Calculated properties

HP-Bi2O3 [P31c]
functional: r2SCAN meta-GGA
incompressibility: 42 GPa
observed: bulk modulus 32.8 GPa (equation of state from high-pressure diffraction)

VPd<sub>5</sub>Te [P4/mmm]
functional: r2SCAN meta-GGA
incompressibility: 142 GPa